Calculated properties

DFT (PBE) gives PbSiGe$_2$ (Cm) (at the lattice parameters of SnSiGe$_2$) a density of states N(E) averaged over approximately E$_F$ ± 0.4 eV of 0.160 states/eV per atom.

DFT (PBEsol) predicts that ordered CuIn$_{0.5}$Al$_{0.5}$O$_2$ (P$\bar{6}$m2) (P = 2 GPa) (remark: doubtful: the differences between the cells may be largely numerical noise or rounding) has a harmonic mean of the directional hole effective masses of 1.392 m_e.

DFT (PBEsol) predicts that anatase TiO2 (I41/amd) (-2.4% uniaxial strain along [001]) has a strain energy per atom of 2.338 meV atom⁻¹ and a uniaxial stress (+ tensile, − compressive) of -2.696 GPa.

DFT (PBE) gives CuAu-type In$_{0.5}$Ga$_{0.5}$As (biaxially strained by -1.5% in the (001) plane) a strain perpendicular to the (001) plane of 1.439 %.

In experiments on BaSe3 (P-421m), the band gap is 1.6 eV (powder, optical absorption edge). GW (G0W0@PBE) gives BaSe$_3$ (P$\bar{4}$2$_1$m) a computed bandgap of 1.89 eV.

GFN1-xTB (tight binding) predicts that GaAl2P3 (P3m1) has a cell volume per atom of 21.8 Å³ per atom.

EAM (force field) gives Co3Pt2 (C2/m) a minimum optical phonon frequency ω$_{min}$ at the Γ point (imaginary modes negative) of 100.6 1/cm.

PET-OMAD-S+D3(BJ) (machine-learned potential) gives SnMo$_3$S$_5$Se$_3$ (P3m1) (-3% strain applied along the [11$\bar{2}$0] axis) a cell volume per atom of 17.8 Å³ per atom.

DFT (PBE) predicts that Ni$_5$CoIr$_2$Si$_8$ (Pm) (P = 3 GPa) has a lattice parameter a of 5.242 angstrom, a unit-cell edge length b of 3.314 angstrom, a c-axis lattice parameter of 11.63 angstrom, a crystal density of 7.905 g cm⁻³, an average nearest-neighbor distance of 2.298 angstrom and a shortest Co–X distance (X in the first shell) of 2.251 angstrom.

WC predicts that Cs2FeGaS4 (C2) (+3% biaxial strain in the (001) plane, other dimensions held) has a max. atomic spin moment m$_s$ of 3.539 μB.

DFT (PBEsol) gives ordered TiNbSi$_{1.25}$Ge$_{0.75}$ (Pm) (+1.5% strain applied along the [100] axis) a cell volume per atom of 15.4 Å³ per atom.

DFT (LDA) gives In$_6$N$_2$As$_3$Sb (P3m1) (remark: doubtful: the result may have an error that comes from the set-up or the analysis) an average distance from the In site to its first coordination shell of 2.440 angstrom.

DFT (PBE) predicts that R8 Ge (R-3) (remark: doubtful) has a density of states N(E) averaged over approximately E$_F$ ± 0.2 eV of 0.114 states/eV per atom.

Experiment gives Si0.5Ge0.5 (diamond-type random alloy, Fd-3m) a highest zone-centre phonon of 490 cm⁻¹ (film, 300 K, Raman scattering). PET-MAD-S 1.6 (machine-learned potential) gives ordered Si$_{0.5}$Ge$_{0.5}$ (P$\bar{3}$m1) (remark: without LO-TO splitting) a highest-frequency Γ mode without LO–TO splitting of 484 1/cm.

rSCAN gives ordered In$_{0.5}$Al$_{0.5}$P$_{0.5}$As$_{0.5}$ (Pmm2) a harmonic mean of the directional hole effective masses of 0.227 m_e.

DFT (PBEsol) predicts that ordered Mg$_{0.5}$Zn$_{0.5}$Te (R3m) has a cell volume per atom of 30.6 Å³ per atom.